First-principles data

InAlP2 [P-4m2]
functional: GFN1-xTB (tight binding)
softest optical mode frequency at q = 0 (negative if unstable): 53.98 cm^-1

CsNaS [No. 187]
functional: vdW-DF-cx
harmonic mean of the directional hole effective masses: 0.760 mₑ

Tl$_3$VO$_4$ [No. 44]
functional: DFT (PBEsol)
softest optical mode frequency at q = 0 (negative if unstable): 22.11 cm^-1
one-third of the trace of the high-frequency dielectric tensor: 5.829
n$_∞$ (orientational average): 2.414

Ti$_2$Sn$_3$C$_5$ [No. 156]
functional: DFT-LDA
remark: doubtful: it includes the strain energy of another functional's geometry
E$_f$: 0.4 eV atom⁻¹

Cd$_2$SnSiAs$_4$ [No. 121]
functional: HSE06 hybrid DFT
V/N: 26 Å³/atom

Al2SSe2 [Imm2]
functional: PET-MAD-S 1.6+D3(BJ) (machine-learned potential)
V/N: 24 Å³/atom

Cu2HgBr2ClI [P1]
functional: HSE06 hybrid DFT
ω$_{max}$(Γ) of the simulation cell: 216.8 cm^-1
ΔE$_{mix}$ vs. P1 Cu$_2$HgBr$_3$I and P1 Cu$_2$HgCl$_3$I: -0.021 meV/atom

BiAlO$_3$ [No. 99], at 20 GPa
functional: CAM-B3LYP
computed smallest direct gap: 6.314 eV

MgYPt2 [Fm-3m]
functional: HSE06 hybrid DFT
remark: doubtful: it includes the strain energy of another functional's geometry
E$_f$: -1.1 eV atom⁻¹

K$_5$AuO$_2$S [No. 123]
functional: SevenNet-l3i5 (machine-learned potential)
softest optical mode frequency at q = 0 (negative if unstable): 26.73 cm^-1

Sc$_3$ZrCu$_2$ [No. 123], +2.4% biaxial strain in the (001) plane
functional: HSE06 hybrid DFT
DOS within ~0.2 eV of E$_F$: 0.779 states/eV per atom
average in-plane stress (tensile positive): 3.285 GPa

chalcopyrite CuTlSe$_2$
functional: SevenNet-0 (machine-learned potential)
E$_f$: -0.2 eV atom⁻¹
measured: formation enthalpy = -98 kJ/mol, or -0.254 eV per atom (at 298 K, by electromotive force measurements)

La$_2$In$_2$O$_2$Se$_3$S [No. 26]
functional: TASK
computed E$_{gap}$: 2.0 eV

Al$_2$GaBAs$_4$ [No. 25]
functional: r2SCAN meta-GGA
V/N: 20 Å³/atom

RbIBr$_2$ [No. 166]
functional: DFT (PBEsol)
bulk modulus B: 10 GPa

BaNbNiAs$_2$ [No. 119]
functional: MACE-MPA-0 (machine-learned potential)
E$_f$: -0.7 eV atom⁻¹

NaLiV2S4 [P-3m1]
functional: PET-OMAD-S (machine-learned potential)
VRH shear modulus G: 53.59 GPa
Hill-averaged Young's modulus: 132.2 GPa
c$_{11}$: 173.5 GPa
c$_{12}$: 55.51 GPa
c$_{13}$: 38.35 GPa
c$_{33}$: 140.6 GPa

Sc2SeS [P63/mmc]
functional: DFT (PBEsol)
bulk modulus B: 102 GPa

PtAu$_3$ [No. 12]
functional: MACE-MPA-0 (machine-learned potential)
remark: without LO-TO splitting
highest phonon wavenumber at q = 0 (without LO–TO splitting): 148 cm^-1

Rb$_4$HCl$_2$Br [No. 10], +0.5% uniaxial strain along [100]
functional: GW (G₀W₀@HSE06)
computed E$_{gap}$: 6.3 eV

ordered Hf$_{0.5}$Ti$_{0.5}$B$_2$ [No. 191]
functional: r2SCAN meta-GGA
ab-plane electron-phonon resistivity at 300 K: 5.315 μΩ-cm
phonon contribution to the c-axis resistivity at 300 K: 7.719 μΩ-cm
electron-phonon coupling strength λ: 0.121
electronic mean free path at T = 300 K: 40.20 nm

AlPOTe$_3$ [No. 1]
functional: DFT (PBEsol)
bulk modulus B: 19 GPa

Al$_6$PAs$_2$Sb$_3$ [No. 156], +1.5% biaxial strain in the (0001) plane
functional: DFT (PBEsol)
remark: without LO-TO splitting
highest phonon wavenumber at q = 0 (without LO–TO splitting): 413 cm^-1

LaYO3 [P-3m1], at 2.5 GPa
functional: GW (G₀W₀@r2SCAN)
computed smallest direct gap: 5.506 eV